First-principles data

Co3Rh4Sb [P4/mmm]; r2SCAN; highest magnetic moment on any atom 2.37 Bohr magnetons; magnetization 0.36 T; Fermi-level spin polarization magnitude 40 %; ferromagnetic stabilization energy relative to the lowest competing magnetic order -14.7 meV per magnetic atom
rhombohedral bismuth indate (BiInO3) [R3c]; r2SCAN; volume per atom 14.5 Å³/atom [lab value: BiInO3 (Pna21): volume 13.99 Å³/atom (diffraction)]
Au3SeF [P3m1]; r2SCAN+rVV10; ΔEf -0.04 eV per atom
tetragonal BaMn2P2 [I4/mmm], (001) facet; r2SCAN; ionisation energy 1.17 eV
orthorhombic scandium orthoaluminate (ScAlO3) [Cmcm]; HSE06; calculated direct band gap 4.89 eV
monoclinic V2MoS6 [C2/m]; r2SCAN+rVV10; calculated band gap 0.00 eV
Ni6Pd9In [P4/mmm]; r2SCAN; calculated band gap 0.00 eV
orthorhombic lithium tetrathioantimonate (Li3SbS4) [Pmn21]; r2SCANh; volume per atom 21.9 Å³/atom
rhombohedral MnFeSc2O6 [R3m]; r2SCAN+U; shear modulus G 66 GPa; E-modulus 177 GPa
AlZr3N5 [P21/c]; r2SCAN+rVV10; crystal density 5.50 g/cm³; formation energy ΔEcp relative to the most competing phases 44 meV atom⁻¹; cohesive energy per atom 6.86 eV per atom
monoclinic ZnSnO [Pm]; r2SCAN+rVV10; volume per atom 20.0 Å³/atom
hexagonal NaHgAs [P-62m], (11-22) facet; r2SCAN+rVV10; surface energy 0.48 J/m²